DFT results

Formula  Space group  Case  Theory  Remark  Calculated VBM–CBM gap [eV]  measured
InLa5Se4  I4/m  -  AM05  -  0.00  -
BiSb3Se2Te4  Pm  -  r2SCAN0  -  1.00  -
Zn2BeSe2Te  P3m1  -  SCAN+rVV10  -  1.72  -
Cd3STe2  P3m1  (11-20) surface, 6.6 Å film  GGA-PBEsol  -  1.53  -
Ba2ZnSn  Fm-3m  (110) surface, 5.8 Å film  GGA-PBEsol  -  0.00  -
Bi3SnAu3  -  (10-11)-oriented film, about 14 Å thick (on the ordered crystal's own axes), with Pb for the outermost Bi  HSEsol  -  0.00  -
NiYbC2  Amm2  -  r²SCAN  4f levels left out  0.00  -
As4O2SeS3  Cm  -  r2SCAN+rVV10  -  1.39  -
AgAu  P-6m2  (11-20) surface, 8.6 Å film  LDA  -  0.00  -
CoMn5  P-62m  (10-10) surface, 7.4 Å film  PBEsol+DMFT  -  0.00  -
CuYP  P-6m2  -  HSE  -  0.00  -
triclinic copper tungstate  -  -  AM05  not the ground state  0.00  band gap 2.3 eV (triclinic, wolframite-related, 300 K, optical absorption)
Y2HfP3  C2/m  -  r²SCAN  -  0.00  -
arsenopyrite-type rhodium diantimonide  -  -  HSE  doubtful: the gap is so narrow that the bands may be crossed or inverted  0.12  -
In2GaP2Sb  Cm  (010) surface, 8.4 Å film  HSE  -  1.69  -
InRuO4  P2/c  -  HSE  not the ground state  1.48  -